Computed values

compound & symmetry & system & measured & theory & remark & result \\
\hline
CdZn$_{3}$Se$_{4}$ & R3m, no. 160 & biaxially strained by +2.4% in the (11$\bar{2}$0) plane & - & DFT-r2SCAN & without LO-TO splitting & highest Γ-point phonon frequency 225 1/cm \\
LaIrAs & I4$_{1}$md, no. 109 & (100) biaxial strain, ε$_{∥}$ = +2%, ε$_{⊥}$ = 0 & - & vdW-DF-C09 & - & electronic DOS in a window of about ±0.2 eV centered on the Fermi energy 0.593 states/eV per atom \\
Mg$_{2}$Pd$_{3}$Ga & P$\bar{3}$m1, no. 164 & - & - & r²SCAN+D3(BJ)-ATM & - & computed electronic band gap 0.00 eV \\
Lu$_{2}$YBiO$_{6}$ & R3, no. 146 & constrained to the Lu$_{2}$BiSbO$_{6}$ lattice & - & DFT-HSE06 & - & computed electronic band gap 4.59 eV \\
La3FeBi & R3m & - & - & DFT (LDA) & - & electronic DOS in a window of about ±0.2 eV centered on the Fermi energy 0.851 states/eV per atom \\
V$_{4}$C$_{3}$ & Cmmm, no. 65 & - & - & DFT-r2SCAN & - & unit-cell edge length a 5.756 Å; lattice parameter b 8.238 Å; unit-cell parameter c 2.911 Å; density 5.769 g/cm3; average nearest-neighbor distance ⟨d$_{NN}$⟩ 2.016 Å \\
CsNbCl$_{6}$ (caesium hexachloroniobate(V)) & R$\bar{3}$, no. 148 & pressurized to 6 GPa & - & DFT-HSE06 & - & unit-cell edge length a 8.909 Å; unit-cell parameter c 8.349 Å; density 3.807 g/cm3; average nearest-neighbor distance ⟨d$_{NN}$⟩ 2.463 Å; min. Nb–1NN distance 2.330 Å; distance from niobium to the furthest atom in its first coordination sphere 2.330 Å \\
post-perovskite magnesium metagermanate & - & +2.25% [010] uniaxial strain & unstrained MgGeO3 (Pbca): optical gap 5.68 eV (polycrystal, 295 K, diffuse reflectance) & DFT-HSE06 & - & computed electronic band gap 4.59 eV \\
Al2In3P4Sb & R3m & - & - & r²SCAN+SOC & - & formation energy -0.40 eV per atom \\
cubic calcium difluoride & - & ε = +2% along [110], all other strain components zero & - & WC & - & ΔE vs. the undeformed cell 2.161 meV per atom; uniaxial stress (+ tensile, − compressive) 2.610 GPa \\
trigonal elemental selenium & P3$_{1}$21, no. 152 & - & thermal conductivity 0.02 W/(cm K) (hexagonal, 300 K), thermal conductivity 1.3 W/(m K) (in the basal plane, 300 K, compiled reference value), thermal conductivity 4.52 W/(m K) (gray, along c, 300 K) & PET-OMat-S+D3(BJ) (machine-learned potential) & - & lattice thermal conductivity at 300 K, averaged over x, y and z 2.799 W/mK; lattice contribution to the thermal conductivity normal to the c axis at 300 K 1.748 W/mK; c-axis κ$_{lat}$ at 300 K 4.900 W/mK; lattice thermal conductivity (κ$_{xx}$ + κ$_{yy}$ + κ$_{zz}$)/3 at 300 K with one isotope per element 2.851 W/mK \\
NaZnAsO$_{4}$ (sodium zinc arsenate) & I$\bar{4}$, no. 82 & -1% [100] uniaxial strain & - & SevenNet-l3i5 (machine-learned potential) & - & ΔE vs. the undeformed cell 0.176 meV per atom; uniaxial stress (+ tensile, − compressive) -0.366 GPa \\
ThSe$_{2}$Cl$_{2}$ & C2/m, no. 12 & - & - & rVV10 & - & modulus of rigidity (Hill average) 10.46 GPa; aggregate Young's modulus Y (VRH) 27.27 GPa; polycrystalline Poisson's ratio ν (Hill average) 0.304 \\
Ti3Te & P63/mmc & - & - & DFT-HSE06 & - & electronic DOS in a window of about ±0.2 eV centered on the Fermi energy 0.801 states/eV per atom \\
GaAl$_{3}$N$_{4}$ & P$\bar{4}$m2, no. 115 & biaxially strained by -1% in the (100) plane & - & DFT-PBEsol & - & volume per atom 10.5 Å³ per atom \\
K$_{2}$BaSnI$_{6}$ & R3, no. 146 & -1.6% [11$\bar{2}$0] uniaxial strain & - & DFT-PBEsol & - & volume per atom 47.0 Å³ per atom \\
In$_{2}$Al$_{2}$PSb$_{3}$ & R3m, no. 160 & - & - & DFT-r2SCAN & - & density 4.732 g/cm3; average nearest-neighbor distance ⟨d$_{NN}$⟩ 2.615 Å; unit-cell edge length a 4.386 Å; unit-cell parameter c 42.95 Å; Al-site bond length averaged over the 4 nearest neighbours 2.641 Å \\
LiCaAs & P$\bar{6}$m2, no. 187 & - & - & PBEsol0 & - & computed electronic band gap 1.53 eV \\
RbCsI$_{2}$O$_{6}$ & Pm, no. 6 & - & - & DFT-PBEsol & - & Cs-site bond length averaged over the 12 nearest neighbours 3.250 Å \\
Zn$_{3}$Cd$_{3}$Se$_{2}$Te$_{4}$ & P3m1, no. 156 & - & - & DFT-PBEsol & - & lowest ω$_{opt}$(Γ) (< 0 if imaginary) 20.19 1/cm \\
AgInGa$_{4}$Te$_{4}$Se$_{4}$ & P$\bar{4}$2m, no. 111 & - & - & DFT-PBEsol & - & elastic constant C$_{33}$ 40.23 GPa; elastic constant C$_{44}$ 17.20 GPa; ω$_{max}$(Γ) of the simulation cell 252.1 1/cm; polycrystalline Poisson's ratio ν (Hill average) 0.295; polycrystalline longitudinal sound velocity 3.187 km/s; polycrystalline transverse sound velocity 1.717 km/s \\
SnTiO$_{3}$ & P2$_{1}$/m, no. 11 & - & - & r²SCAN+rVV10 & doubtful & electron effective mass m* 3.48 mₑ \\
BeCdHg$_{2}$Te$_{4}$ & I$\bar{4}$, no. 82 & - & - & DFT-PBEsol & - & electron effective mass m* 0.04 mₑ \\
half-Heusler ScAuSn & - & - & - & DFT-HSE06 & - & computed electronic band gap 0.33 eV \\